Simulation summary

bcc iron (Im3̄m) | r²SCAN | density of states within about 0.2 eV of the Fermi energy 0.755 states/eV per atom | mean magnitude of the group velocity on the Fermi surface 4.450 10⁵ m/s | spin polarization around the Fermi energy -67.05 % | maximum local spin moment 2.701 Bohr magnetons [lab value: ordered moment 2.18 μB (for Fe, spin moment, 3d plus 4s, neutron diffraction)]
cubic ZnCuCoTi (F4̄3m) | MS2 (remark: doubtful: it includes the strain energy of another functional's geometry) | heat of formation -0.28 eV per atom
tetragonal BiScMg (P4/nmm) | LAK | heat of formation -0.31 eV per atom
MoPt3Si5 (P3m1) | r²SCAN+rVV10 | heat of formation -0.31 eV per atom
monoclinic SnCdPb₂Te₄ (P2/m) | N12 | heat of formation -0.26 eV per atom
monoclinic GeSi₁₃ (Cm), at 1 GPa | GFN1-xTB (tight binding) | calculated smallest valence-to-conduction band gap at the same k-point 0.651 eV
rhombohedral Cu₅Ge (R32) | WC (remark: doubtful: it includes the strain energy of another functional's geometry) | heat of formation -0.02 eV per atom
cubic TaPtF₆ (Fm3̄m) | r²SCAN | density of states within about 0.2 eV of the Fermi energy 1.030 states/eV per atom
rhombohedral PbAl₂BaO₆ (R3̄) | HSE | average electron effective mass 0.48 m_e
Y2Pt (Pnma) | HSE | density of states within about 0.4 eV of the Fermi energy 0.727 states/eV per atom
Cd4Sn3S7 (Imm2) | r²SCAN | volume 22.2 A^3/atom
Ba2Fe2O5 (P4/mmm), spins up-down-up-down | r²SCAN | maximum local spin moment 3.620 Bohr magnetons [lab value: BaFeO2.5 (monoclinic vacancy-ordered perovskite, P21/c): ordered moment 4.2 μB (for Fe, 300 K, neutron powder diffraction)]
orthorhombic W₃TaSe₈ (Pmm2), +1.6% biaxial strain in the (010) plane | r²SCAN+D3(BJ) | density of states within about 0.4 eV of the Fermi energy 0.260 states/eV per atom | strain energy Es 7.399 meV atom⁻¹ | direction-averaged in-plane stress σip (positive for tension) 3.518 GPa
tetragonal Bi₅InSr₂ (I4/mmm) | HSE | calculated E_gap 0.00 eV
orthorhombic MnHf₄ (Ibam), +1% biaxial strain in the (001) plane | DFT-LDA (remark: doubtful: the smearing may have much effect on the result) | density of states within about 0.2 eV of the Fermi energy 1.352 states/eV per atom | maximum local spin moment 0.001 Bohr magnetons
IrGa (Pnma) | PET-MAD-S 1.6 (machine-learned potential) | volume 14.8 A^3/atom [lab value: IrGa (Pm-3m): volume 13.55 Å³/atom (diffraction)]
wurtzite cadmium sulfide (P6₃mc) | PBEsol+D3(BJ) | direction-averaged hole mass mh (harmonic mean) 0.302 m_e [lab value: hole mass 0.8 m_e (300 K)]
triclinic FeGa₃La₄O₁₂ (P1̄) | GGA-PBEsol | heat of formation -2.68 eV per atom
MgGeIn2O5 (P3m1), on the lattice of CdGeIn2O5 | HSE | calculated smallest valence-to-conduction band gap at the same k-point 2.244 eV
hexagonal PtNi₃ (P6₃/mmc) | HSE | total magnetic moment per atom 0.80 μ_B/atom [lab value: Ni0.75Pt0.25 (alloy): saturation moment per atom 0.44 μB]
trigonal strontium metaniobate (SrNb₂O₆) (P3̄1m), -1.6% biaxial strain in the (0001) plane | HSE | volume 14.2 A^3/atom [lab value: unstrained SrNb2O6 (P21/c): volume 13.18 Å³/atom (diffraction)]
rhombohedral Mg₂Hf₂C (R3̄m) | PET-MAD-S 1.6 (machine-learned potential) | volume 19.9 A^3/atom
monoclinic BiBa₂Sb₃S₈ (Cm) | MS-PBEl | calculated smallest valence-to-conduction band gap at the same k-point 1.439 eV
Co2RhNi2Al5 (P4mm) | DFT-LDA (remark: doubtful) | total magnetic moment per atom 0.00 μ_B/atom
ReW2MoSe8 (Imm2) | BEEF-vdW | density of states within about 0.4 eV of the Fermi energy 0.234 states/eV per atom
monoclinic AlYPAs (Cm), on the lattice of SbAlPAs | HSE | calculated smallest valence-to-conduction band gap at the same k-point 0.844 eV | median optical excitation energy 3.682 eV
rhombohedral Zn₃Cd₂STe₄ (R3m), +2.25% shear strain between [1-100] and [11-20] | r²SCAN | strain energy Es 0.831 meV atom⁻¹ | shear stress τ 0.411 GPa
monoclinic GaNaP (C2/m) | PET-OMat-S (machine-learned potential) | Hill shear modulus 18.60 GPa | Young's modulus E in the Hill approximation 47.84 GPa | ν (Hill average) 0.286 | longitudinal acoustic velocity (polycrystalline average) 4.463 km/s | vt (polycrystal) 2.442 km/s | elastic Debye temperature θD 289.5 K
trigonal In₂AuAg₂Co (P3m1) | r²SCAN | heat of formation 0.04 eV per atom
trigonal In₂Ag₂MgSr (P3̄m1) | r²SCAN+SOC | heat of formation -0.33 eV per atom
cubic AlAg₂NaF₆ (Fm3̄m), at 4.5 GPa | r²SCAN | average electron effective mass 0.48 m_e
monoclinic VIn₂F₆ (C2/m), spins ferromagnetic | GGA-PBEsol | heat of formation -2.34 eV per atom